Calculated properties

formula	symmetry	system	theory	remark	result	observed
lithium copper phosphide (Li<sub>2</sub>CuP)	F-43m	-	DFT-r2SCAN	doubtful: two programs disagree under PBEsol	mean phonon thermal conductivity κ<sub>ph</sub> at a temperature of 300 K 2.345 W/(m·K); average κ<sub>L</sub> at 300 K (isotopically pure) 2.366 W/(m·K)	-
hexagonal cadmium sulphide	-	-	PET-OMAD-S+D3(BJ) (machine-learned potential)	-	mean phonon thermal conductivity κ<sub>ph</sub> at a temperature of 300 K 11.79 W/(m·K); phonon thermal conductivity perpendicular to the c-axis at 300 K 11.19 W/(m·K); κ<sub>L</sub> along the c axis at 300 K 12.97 W/(m·K); average κ<sub>L</sub> at 300 K (isotopically pure) 12.35 W/(m·K)	thermal conductivity 20 W/(m K) (300 K, approximate), thermal conductivity 14 W/(m K) (greenockite, in the basal plane), thermal conductivity 16 W/(m K) (greenockite, along c)
As<sub>2</sub>Ga<sub>5</sub>Sb<sub>3</sub>	R3m	-	PET-OMAD-S (machine-learned potential)	-	mean phonon thermal conductivity κ<sub>ph</sub> at a temperature of 300 K 15.07 W/(m·K); phonon thermal conductivity perpendicular to the c-axis at 300 K 16.27 W/(m·K); κ<sub>L</sub> along the c axis at 300 K 12.67 W/(m·K); average κ<sub>L</sub> at 300 K (isotopically pure) 15.31 W/(m·K)	-
Ga3Al5N8	P3m1	-	PET-MAD-S 1.6 (machine-learned potential)	-	mean phonon thermal conductivity κ<sub>ph</sub> at a temperature of 300 K 126.6 W/(m·K); phonon thermal conductivity perpendicular to the c-axis at 300 K 156.5 W/(m·K); κ<sub>L</sub> along the c axis at 300 K 66.82 W/(m·K); average κ<sub>L</sub> at 300 K (isotopically pure) 132.9 W/(m·K)	-
t-zirconium dioxide	-	-	DFT-PBEsol	-	mean phonon thermal conductivity κ<sub>ph</sub> at a temperature of 300 K 5.484 W/(m·K); phonon thermal conductivity perpendicular to the c-axis at 300 K 6.082 W/(m·K); κ<sub>L</sub> along the c axis at 300 K 4.289 W/(m·K); average κ<sub>L</sub> at 300 K (isotopically pure) 5.504 W/(m·K)	thermal conductivity 3 W/(m K) (tetragonal (Y-TZP), ceramic, yttria-stabilised), thermal conductivity 2.3 W/(m K) (TZP ceramic), thermal conductivity 2.5 W/(m K) (tetragonal, ceramic, 293 K, Y2O3-stabilised (Y-TZP))
BiCuSeO	P4/nmm	at 12 GPa	PET-OMAD-S (machine-learned potential)	-	mean phonon thermal conductivity κ<sub>ph</sub> at a temperature of 300 K 4.055 W/(m·K); phonon thermal conductivity perpendicular to the c-axis at 300 K 4.746 W/(m·K); κ<sub>L</sub> along the c axis at 300 K 2.672 W/(m·K); average κ<sub>L</sub> at 300 K (isotopically pure) 4.069 W/(m·K)	BiCuSeO (P4/nmm): thermal conductivity 0.52 W/(m K) (298 K, lattice part, undoped); BiCuSeO (P4/nmm) at ambient pressure: thermal conductivity 0.9 W/(m K) (298 K, lattice part), thermal conductivity 1 W/(m K) (polycrystal, 298 K)
calcium cadmium fluoride (CaCd<sub>3</sub>F<sub>8</sub>)	Pm-3m	-	PET-OMAD-S (machine-learned potential)	-	mean phonon thermal conductivity κ<sub>ph</sub> at a temperature of 300 K 2.972 W/(m·K); average κ<sub>L</sub> at 300 K (isotopically pure) 2.977 W/(m·K)	-
dolomite C<sub>2</sub>CaMgO<sub>6</sub>	R-3	-	PET-OMAD-S (machine-learned potential)	-	mean phonon thermal conductivity κ<sub>ph</sub> at a temperature of 300 K 5.894 W/(m·K); phonon thermal conductivity perpendicular to the c-axis at 300 K 6.101 W/(m·K); κ<sub>L</sub> along the c axis at 300 K 5.479 W/(m·K); average κ<sub>L</sub> at 300 K (isotopically pure) 5.926 W/(m·K)	thermal conductivity 5.1 W/(m K) (polycrystal, 308 K, measured on a machined disk), thermal conductivity 4.7 W/(m K) (dolomite, single crystal, in the basal plane, 298 K), thermal conductivity 4.3 W/(m K) (dolomite, single crystal, along c, 298 K)